the Bethe-Salpeter equation (on r2SCAN's bands) run on BiCl3 (R-3) finished: S1 exciton binding energy (BSE) = 1.055 eV, energy separation from S1 to the first bright excitonic state = 394 meV, total oscillator strength density of the lowest-lying bright exciton = 0.20 per nm³, energy of the lowest singlet exciton relative to the lowest triplet = 230.7 meV
DFT-r2SCAN run on orthorhombic Ca₂SnO₄ (Pbam) finished: volumetric mass density = 4.79 g/cm^3, decomposition energy (negative if stable) = -26 meV per atom, cohesive energy per atom = 5.42 eV atom⁻¹
r2SCAN, averaged at 300 K run on orthorhombic BaZnO₂ (Cmcm) finished: avg. mh* = 1.55 m_e
DFT-r2SCAN run on tetragonal GeO₂ (I-42d) finished: calculated lowest direct bandgap = 4.81 eV; vs experiment: GeO2 (rutile, P42/mnm): band gap = 4.68 eV (10 K, optical absorption)
r2SCAN+rVV10 run on Li6Ca5In4Br20 (P-3) finished: volumetric mass density = 3.57 g/cm^3, cohesive energy per atom = 3.45 eV atom⁻¹
DFT-r2SCAN run on cubic Li₃VSe₄ (P-43m) finished: electron density-of-states effective mass = 3.748 m_e, minimum directional electron effective mass = 2.59 m_e, effective electron mass mn* in the direction of largest mass = 2.59 m_e, energy separation to the next conduction band at the CBM = 0.00 eV, m*_DOS,h = 3.852 m_e, smallest principal effective mass of holes = 1.639 m_e
r2SCAN+rVV10 run on monoclinic Li₂HfCl₆ (C2/m) finished: ε(0) = 7.1
DFT-r2SCAN run on tetragonal TiCd (P4/nmm) finished: total magnetic moment per atom = 0.00 μ_B/atom
r2SCAN+rVV10 run on trigonal Ba₂LaSb₂ (P-3m1) finished: volume per atom = 48.4 Å³/atom
r2SCAN+rVV10 run on monoclinic ZrTaTe₆ (Pm) finished: total magnetic moment per atom = 0.00 μ_B/atom
DFT-r2SCAN run on Hf2AuBe2 (I4/mmm) (remark: the magnetic order is undecided) finished: largest atom-resolved magnetic moment = 0.46 μB, Js = 0.28 T, magnitude of the spin polarisation P at the Fermi energy = 13 %, lowest energy among non-FM spin configurations, referenced to FM = 0.0 meV per magnetic atom
Boltzmann equation in r2SCAN run on monoclinic Li₂CaMgCl₆ (C2/c), temperature: 300 finished: r2SCAN direction-averaged lattice thermal conductivity κL at 300 K = 1.14 W/m-K
DFT-PBEsol run on hexagonal LaNi₄Ga (P-6m2) finished: electrical resistivity due to phonon scattering at 300 K along the least resistive direction = 15.31 μΩ cm, maximum-to-minimum directional resistivity ratio = 2.64, resistivity due to phonon scattering at 77 K, calculated with Ziman's formula = 4.61 μΩ cm, temperature coefficient of resistivity (TCR) due to electron-phonon scattering at 300 K = 0.36 % per K, τ_Drude(300 K) = 14.3 fs, ħω_p (PBEsol) = 3.62 eV
DFT-r2SCAN run on rhombohedral RbAgTa₂O₆ (R3m) finished: total magnetic moment per atom = 0.00 μ_B/atom
phonons alone in PBEsol, at 300 K run on tetragonal Zr₂OsN₂ (I4/mmm) finished: electron mean free path λ (300 K) = 4.5 nm
DFT-r2SCAN run on Co3Sn3H (P-6m2) finished: volumetric mass density = 8.49 g/cm^3, cohesive energy per atom = 3.61 eV atom⁻¹, electronic density of states at the Fermi level N(EF) = 0.271 per eV per atom
DFT-r2SCAN run on cubic NaScS₂ (Fd-3m) finished: volumetric mass density = 2.76 g/cm^3, decomposition energy (negative if stable) = 14 meV per atom, cohesive energy per atom = 4.76 eV atom⁻¹
DFT-PBEsol run on tetragonal Ca₂Mg₂Zn (I4/mmm) finished: volumetric mass density = 2.50 g/cm^3, electronic density of states at the Fermi level N(EF) = 0.60 per eV per atom
r2SCAN+rVV10 run on rhombohedral AcAgO₂ (R-3m) finished: minimum optical vibrational frequency = 80 1/cm, highest Γ-point phonon frequency including LO–TO splitting = 617 1/cm, total width of the hyperbolic bands = 265 1/cm, frequency of the softest polar mode = 80 1/cm
a learned potential, harmonic, on a structure that the potential relaxed and DFT didn't run on BaBeSi3O8 (P3), element: Ba finished: frequency of the softest zone-centre optic mode with a machine-learning interatomic potential (negative when imaginary) = 17 1/cm, highest Γ-point phonon frequency without LO-TO splitting (machine-learning potential) = 1263 1/cm, phonon ω_min over cell-doubling q (ML potential, < 0 if imaginary) = 16 1/cm, most negative phonon frequency (MLIP, 0 if no imaginary modes) = 0 1/cm, highest phonon frequency from a machine-learned interatomic potential = 1351 1/cm, ⟨ωph⟩ (ML potential) = 527 1/cm
phonons alone in r2SCAN, at 300 K run on Li2PtAu (P4/mmm) finished: r2SCAN electron mean free path at 300 K = 27.8 nm
DFT-r2SCAN run on orthorhombic Ge₂O₃Te (Ima2) finished: volumetric mass density = 3.98 g/cm^3, decomposition energy (negative if stable) = 113 meV per atom, cohesive energy per atom = 4.35 eV atom⁻¹
r2SCAN+rVV10 run on orthorhombic PdPt₂In₂Ga (Cmmm) finished: volumetric mass density = 11.35 g/cm^3, decomposition energy (negative if stable) = 115 meV per atom, cohesive energy per atom = 4.69 eV atom⁻¹, electronic density of states at the Fermi level N(EF) = 0.25 per eV per atom
linear response in PBEsol run on orthorhombic RaPdAs₂ (Cmcm) finished: electron-phonon coupling constant λ = 0.47
r2SCAN+rVV10 run on delafossite SmCuO₂ finished: volume per atom = 16.4 Å³/atom; vs experiment: volume = 16.51 Å³/atom (diffraction)
linear response in r2SCAN run on La10Dy2Al3Sn (Pm) finished: electron-phonon coupling constant λ = 0.71
DFT-r2SCAN run on orthorhombic TaVH₃ (Cmme) finished: volume per atom = 8.0 Å³/atom
DFT-r2SCAN run on monoclinic Li₂Zr₅S₈ (C2/m) finished: ωp,mid/ωp,max (principal values) = 0.92, imaginary part of the interband dielectric function averaged over 800–2500 nm = 22.0, spectrally averaged (700–1350 nm) volume-normalised absorption of a small nanosphere in water = 11.4 μm² per μm³, spectrally averaged (400–700 nm) volume-normalised absorption of a small nanosphere in water = 21.6 μm² per μm³
derived from r2SCAN and from harmonic phonons (PBEsol) run on rhombohedral NaGaO₂ (R-3m) finished: PBEsol harmonic phonon heat capacity per unit volume at 298 K = 3.26 MJ/(m³·K)
DFT-HSE06 run on hexagonal ZnMoN₂ (P6₃/mmc) finished: total magnetic moment per atom = 0.00 μ_B/atom
DFT-r2SCAN run on cubic Nb₃Sn finished: logarithmic average phonon frequency ω_log in r2SCAN = 13.1 meV, London magnetic penetration depth of the defect-free crystal from r2SCAN = 95 nm, ξ_clean (r²SCAN) = 4 nm, spread of SC gap Δ(k) over the FS, r2SCAN = 39 %, r2SCAN-calculated λ × mean-squared phonon energy = 476 meV²
DFT-r2SCAN run on ThRu2SiC (Cmcm) finished: volume per atom = 15.8 Å³/atom